Calculated properties

Task: estimate the r²SCAN+D3(BJ) result for tetragonal MgSn3O4 in #107.
Answer: formation energy -1.67 eV per atom

Q: What does LDA+U give for cubic perovskite lead metastannate in #221?
A: The computed smallest direct gap is 1.967 eV.
When PbSnO3 (Fd-3m) is measured, the band gap is 2.8 eV (powder, UV-vis diffuse reflectance).

Task: estimate the HSE06 result for V4ZnC2As in P-6m2.
Answer: formation energy -0.57 eV per atom

Q: What does MACE-MPA-0 (machine-learned potential) give for tetragonal Ti2TaMo in #123 (remark: without LO-TO splitting)?
A: The highest zone-center phonon frequency is 241 cm⁻¹.